USb<sub>2</sub> (P4/nmm); AM05; N(E) within ~0.4 eV of E<sub>F</sub> 2.194 states/eV per atom; maximum spin magnetic moment on a single atom 1.804 μ_B; vs measured: ordered moment 1.88 μB (for U)
Ag<sub>12</sub>In<sub>3</sub>Au (Fmm2); N12 (remark: doubtful: the average over energy may be far from the value at the Fermi level itself, and can even change the other way); N(E) within ~0.4 eV of E<sub>F</sub> 0.289 states/eV per atom
VSn<sub>2</sub>PtSe<sub>8</sub> (P3m1), -0.8% [0001] uniaxial strain; MS-PBEl; N(E) within ~0.4 eV of E<sub>F</sub> 0.319 states/eV per atom; spin polarization ratio near the Fermi energy 59.18 %; maximum spin magnetic moment on a single atom 1.772 μ_B
Ti<sub>2</sub>Ta<sub>3</sub>Si<sub>4</sub> (P2<sub>1</sub>/c), lattice parameters set to Hf<sub>2</sub>Ta<sub>3</sub>Si<sub>4</sub> values; r2SCAN+SOC; N(E) within ~0.4 eV of E<sub>F</sub> 0.429 states/eV per atom